Calculated properties

Task: estimate the HSE06 hybrid DFT result for Cd substituting for Zn (Cd$_\text{Zn}$) in stannite-type ZnCu$_2$GeSe$_4$ (1-in-4 replacement).
Answer: calculated largest energy gap near the Fermi level 0.887 eV and calculated ε(lowest unoccupied) − ε(highest occupied) 0.887 eV
When undoped ZnCu2GeSe4 (tetragonal) is measured, the band gap is 1.63 eV.

Q: What does HISS+SOC give for Ru substituting for Ge (Ru$_\text{Ge}$) in chalcopyrite MgGeAs$_2$ (1-in-8 replacement)?
A: The calculated largest energy gap near the Fermi level is 1.436 eV and the calculated ε(lowest unoccupied) − ε(highest occupied) is 1.436 eV.

Task: estimate the r2SCAN0 result for Sc substituting for Ga (Sc$_\text{Ga}$) in SC16 GaAs (1-in-16 replacement).
Answer: calculated largest energy gap near the Fermi level 1.118 eV and calculated ε(lowest unoccupied) − ε(highest occupied) 1.118 eV
Measurements on undoped GaAs (zincblende, F-43m) find a band gap of 1.42 eV (298 K).

Q: What does DFT-LDA give for As substituting for P (As$_\text{P}$) in Mg$_2$BaP$_2$O$_8$ [R$\bar{3}$, #148] (with 25% arsenic)?
A: The calculated largest energy gap near the Fermi level is 4.639 eV and the calculated ε(lowest unoccupied) − ε(highest occupied) is 4.639 eV.

Q: What does HSE06 hybrid DFT give for a neutral Cu interstitial defect (Cu$_\text{i}$) in CrRbSe$_2$ [R3m, #160] (28 atoms per supercell)?
A: The calculated largest energy gap near the Fermi level is 0.994 eV, the calculated ε(lowest unoccupied) − ε(highest occupied) is 0.287 eV, the total spin magnetic moment of the cell is 22 μ_B and the maximum local spin moment is 3.391 μ_B.

Task: estimate the r2SCAN+D3(BJ)-ATM result for Ga substituting for Cd (Ga$_\text{Cd}$) in gamma-H$_2$CdO$_2$ (1-in-6 replacement).
Answer: calculated largest energy gap near the Fermi level 2.256 eV and calculated ε(lowest unoccupied) − ε(highest occupied) 0.000 eV
In experiments on H2CdO2 (P-3m1), the band gap is 4.45 eV (nanostructure, 40 nm, optical absorption).

Task: estimate the HSE06 hybrid DFT result for hexagonal WO$_3$ [P6/mmm, #191].
Answer: calculated largest energy gap near the Fermi level 1.696 eV and calculated ε(lowest unoccupied) − ε(highest occupied) 1.696 eV
Measurements on WO3 (P6/mmm) find a band gap of 2.81 eV (nanostructure, UV-vis diffuse reflectance).

Q: What does HSE06 hybrid DFT give for Al$_3$In$_5$PSb$_7$ [Pm, #6]?
A: The calculated largest energy gap near the Fermi level is 0.499 eV and the calculated ε(lowest unoccupied) − ε(highest occupied) is 0.499 eV.

Q: What does r2SCAN-L give for Ta substituting for W (Ta$_\text{W}$) in W$_2$OF$_8$ [C2/m, #12] (1-in-6 replacement)?
A: The calculated largest energy gap near the Fermi level is 4.240 eV and the calculated ε(lowest unoccupied) − ε(highest occupied) is 0.000 eV.

Q: What does DFT (PBEsol) give for NiRuTa$_2$Si$_2$ [R3m, #160]?
A: The calculated largest energy gap near the Fermi level is 0.682 eV and the calculated ε(lowest unoccupied) − ε(highest occupied) is 0.682 eV.

Q: What does HSE06 hybrid DFT give for vanadium substituting for Ga (site 2 of 2) in gamma-GaSe [R3m, #160] (with 12.5% vanadium)?
A: The calculated largest energy gap near the Fermi level is 1.491 eV, the calculated ε(lowest unoccupied) − ε(highest occupied) is 1.491 eV, the total spin magnetic moment of the cell is 2 μ_B and the maximum local spin moment is 1.983 μ_B.
As measured, undoped GaSe (R3m) has a band gap of 2.0 eV.

Q: What does HSE06 hybrid DFT give for ZnFr$_4$P$_2$ [R$\bar{3}$m, #166]?
A: The calculated largest energy gap near the Fermi level is 0.937 eV and the calculated ε(lowest unoccupied) − ε(highest occupied) is 0.937 eV.

Task: estimate the HISS result for Mg2CuGaSe4 [I-42m].
Answer: calculated largest energy gap near the Fermi level 2.718 eV and calculated ε(lowest unoccupied) − ε(highest occupied) 2.718 eV

Q: What does DFT (PBEsol) give for a neutral Mg-on-Si antisite in a sheet of MgSnSi2O6 (30-atom cell)?
A: The calculated largest energy gap near the Fermi level is 3.475 eV and the calculated ε(lowest unoccupied) − ε(highest occupied) is 0.000 eV.

Q: What does evGW0@PBEsol give for TiAg$_2$Cs$_2$S$_4$ [P4$_2$/mcm, #132]?
A: The calculated largest energy gap near the Fermi level is 3.258 eV and the calculated ε(lowest unoccupied) − ε(highest occupied) is 3.258 eV.
Measurements on it find a band gap of 2.44 eV (optical absorption).

Task: estimate the HSE06 hybrid DFT result for a neutral H interstitial defect (H$_\text{i}$) in Cd$_2$Pb$_4$S$_3$Se$_3$ [C2/m, #12] (36 atoms per supercell).
Answer: calculated largest energy gap near the Fermi level 0.452 eV and calculated ε(lowest unoccupied) − ε(highest occupied) 0.000 eV

Q: What does DD-r2SCANH give for Cs3H2Br [P-3m1]?
A: The calculated largest energy gap near the Fermi level is 5.123 eV and the calculated ε(lowest unoccupied) − ε(highest occupied) is 5.123 eV.

Task: estimate the HSE06 hybrid DFT result for a neutral In vacancy (V$_\text{In}$) in Ga$_3$In$_2$P$_5$ [I$\bar{4}$m2, #119] (30 atoms per supercell).
Answer: calculated largest energy gap near the Fermi level 1.581 eV and calculated ε(lowest unoccupied) − ε(highest occupied) 0.000 eV
When Ga0.6In0.4P (alloy, F-43m) is measured, the band gap is 1.85 eV (approximate, 30-35 nm film made by In ion implantation into GaP(111) and annealing).

Task: estimate the HSE06+D3(BJ) result for As substituting for Te in SbTeBr [P3m1] (1 in 9).
Answer: calculated largest energy gap near the Fermi level 1.133 eV and calculated ε(lowest unoccupied) − ε(highest occupied) 0.000 eV

Q: What does HSE06 hybrid DFT give for N substituting for O (N$_\text{O}$) (next to 4 Mg and 2 Ni) in NiMgO$_2$ [Pmmm, #47] (1-in-24 replacement)?
A: The calculated largest energy gap near the Fermi level is 2.295 eV, the calculated ε(lowest unoccupied) − ε(highest occupied) is 1.861 eV, the total spin magnetic moment of the cell is 1 μ_B and the maximum local spin moment is 1.742 μ_B.

Task: estimate the HSE06 hybrid DFT result for Cl replacing Al in Al6Ge5 [R-3c] (1/24 substitution).
Answer: calculated largest energy gap near the Fermi level 0.377 eV and calculated ε(lowest unoccupied) − ε(highest occupied) 0.377 eV

Task: estimate the LMBJ result for a neutral Al vacancy (V$_\text{Al}$) (site 2 of 3) in Al$_7$GaAs$_4$Sb$_4$ [R3, #146] (32 atoms per supercell).
Answer: calculated largest energy gap near the Fermi level 0.584 eV and calculated ε(lowest unoccupied) − ε(highest occupied) 0.000 eV

Q: What does r2SCAN+rVV10 give for a neutral Cl vacancy in aluminum chloride [R3̄, #148] (32-atom cell)?
A: The calculated largest energy gap near the Fermi level is 2.924 eV and the calculated ε(lowest unoccupied) − ε(highest occupied) is 1.684 eV.

Task: estimate the AM05 result for GaIn$_2$P$_3$ [Pmm2, #25].
Answer: calculated largest energy gap near the Fermi level 0.782 eV and calculated ε(lowest unoccupied) − ε(highest occupied) 0.782 eV